{"formula": "RbKSc₂As₂O (100) surface", "sg": "I4mm", "case": "8.7 Å film", "xc": "r²SCAN+D3(BJ)-ATM", "ionization energy [eV]": 1.9}
{"formula": "chromium antimony trisulfide (CrSbS₃)", "sg": "Pnma", "case": "(001) slab, 6.3 Å film", "xc": "r²SCAN+rVV10", "calculated band gap [eV]": 1.3, "experimental value": "bulk CrSbS3 (Pnma): band gap = 0.9 eV (resistivity against temperature)"}
{"formula": "TaPtS₂Se₂", "sg": "Cm", "case": "2D sheet, 1 layer", "xc": "r²SCAN", "remark": "doubtful: it includes the strain energy of another functional's geometry", "formation energy [eV/atom]": -0.7}
{"formula": "VMoSi", "case": "(101̄0) thin film, about 12 Å thick (on the ordered crystal's own axes), with Nb for the outermost V", "xc": "HSE", "work function [eV]": 4.7}